With HSE06+D3, we obtain for PtGeS4 [P2/m, #10] an atomic volume of 19 A^3/atom.
Calculations on MgScRuIrZn2 [P1] with PET-OMat-S (machine-learned potential) yield an atomic volume of 16 A^3/atom.
With BEEF-vdW, we obtain for ordered RhPSe0.25S0.75 [R3, #146] an atomic volume of 16 A^3/atom.
Calculations on K2NiF6 (dipotassium hexafluoronickelate) [Fm-3m, #225] with PET-OMAD-S (machine-learned potential) yield an atomic volume of 15 A^3/atom.
With TM, we obtain for SrCaRuCuO6 [R3, #146] (remark: doubtful: the cell isn't fully relaxed) an atomic volume of 12 A^3/atom.
Calculations on HfVTa2Ge2 [I4mm, #107] with PBEsol yield an atomic volume of 17 A^3/atom.
With MACE-MPA-0 (machine-learned potential), we obtain for YZrGe [I4/mmm, #139] an atomic volume of 23 A^3/atom.
Calculations on RaF2 [Fm-3m] with PET-MAD-S 1.6 (machine-learned potential) yield an atomic volume of 23 A^3/atom. In experiments on it, the volume is 21.65 Å³/atom (diffraction).
With rev-vdW-DF2, we obtain for Bi2Se3 [C2/m] an atomic volume of 29 A^3/atom. Measurements on Bi2Se3 (R-3m) find a volume of 28.38 Å³/atom (diffraction).
With PET-MAD-S 1.6 (machine-learned potential), we obtain for Nb10AgAu [C2/m, #12] an atomic volume of 18 A^3/atom.
With SevenNet-0 (machine-learned potential), we obtain for CaAlSi [I4_1md, #109] an atomic volume of 22 A^3/atom.
Calculations on Ta2NbSe6H3 [Cm] with LDA yield an atomic volume of 16 A^3/atom.
With MACE-MPA-0 (machine-learned potential), we obtain for HfTiNiSi2 [Pmc2_1, #26] an atomic volume of 15 A^3/atom.
With PBEsol, we obtain for La2Sc2BiSb [I4mm] an atomic volume of 28 A^3/atom.
Calculations on La2GeI2 [C2/m] with r2SCAN+D3(BJ) yield an atomic volume of 38 A^3/atom. As measured, La2GeI2 (P-3m1) has a volume of 37.29 Å³/atom (diffraction).
Calculations on Na2AgI2Cl [Immm, #71] with LDA yield an atomic volume of 26 A^3/atom.